DFT results

We ran DFT (LDA) on InAu$_2$Sb$_3$ in P3m1 (remark: doubtful: it includes the strain energy of another functional's geometry) and found that its E$_{form}$ is 0.15 eV/atom.
We ran MACE-MPA-0 (machine-learned potential) on rock salt LiCl in Fm$\bar{3}$m and found that its E$_{form}$ is -1.91 eV/atom. When it is measured, the formation enthalpy is -408.8 kJ/mol (cubic, 298 K).
When ordered Si$_{0.5}$Ge$_{0.5}$ in R3m is calculated with PET-MAD-S 1.6 (machine-learned potential), the E$_{form}$ is 0.01 eV/atom.
We ran DFT-r2SCAN on cubic perovskite CsCdCl$_3$ and found that its E$_{form}$ is -1.77 eV/atom. Experimentally, CsCdCl3 (6-layer polytype, P63/mmc) has a formation enthalpy of -873 kJ/mol, or -1.81 eV/atom (powder, 298.1 K, solution calorimetry).